When quaternary Heusler CrFeCoGe in F-43m is calculated with DFT (LDA), the net magnetization is 0.75 μ_B/atom. In the lab, it shows a saturation moment per atom of 0.7625 μB (polycrystal, 1.8 K, VSM).
When rhombohedral Zn3GaFeO6 in R3m is calculated with EV93, the net magnetization is 0.24 μ_B/atom.
When rhombohedral Pd3Pt2Ni3 in R3m (under 4 GPa) is calculated with DFT (PBEsol), the net magnetization is 0.45 μ_B/atom.
We ran AM05 on Co3PtPd in R3m (spins alternating (11-20) planes) and found that its net magnetization is 0.00 μ_B/atom.
We ran r2SCAN+rVV10 on Mo3VSe3Te5 in P3m1 (at 6 GPa) and found that its net magnetization is 0.07 μ_B/atom.
When tetragonal FeCo2PtN in P4/mmm (under 6 GPa) is calculated with DFT (r2SCAN), the net magnetization is 1.29 μ_B/atom.
When cubic Co6BSnPb in F-43m is calculated with mTASK, the net magnetization is 1.02 μ_B/atom.
We ran rVV10 on monoclinic OsTe2Br12 in C2/m and found that its net magnetization is 0.13 μ_B/atom.
We ran DFT (PBEsol) on tetragonal MnNiGa2 in P4/mmm (keeping the MnPdGa2 lattice) and found that its net magnetization is 0.58 μ_B/atom.
We ran DFT (r2SCAN) on tetragonal Re4Fe2CoNi3 in P4mm and found that its net magnetization is 0.69 μ_B/atom.
We ran DFT (PBEsol) on NiGaGe2O6 in R3 and found that its net magnetization is 0.15 μ_B/atom.
When FePd8Cu2 in C2/m (+2% biaxial strain in the (001) plane, other dimensions held) is calculated with hybrid DFT (HSE06), the net magnetization is 0.53 μ_B/atom.
We ran DFT (PBEsol) on NiNbGe2 in P4/nmm (spins alternating (110) planes) and found that its net magnetization is 0.00 μ_B/atom.
When orthorhombic Rh5Ni in Cmmm (keeping the Rh5Pt lattice) is calculated with AM05, the net magnetization is 0.20 μ_B/atom.
When cubic GdPd3B in Pm-3m is calculated with TASK, the net magnetization is 1.44 μ_B/atom.
We ran DFT (LDA) on tetragonal MnFeSe2 in P-4m2 (uniaxial strain ∥ [001]: +3%, transverse dimensions constant) and found that its net magnetization is 0.81 μ_B/atom.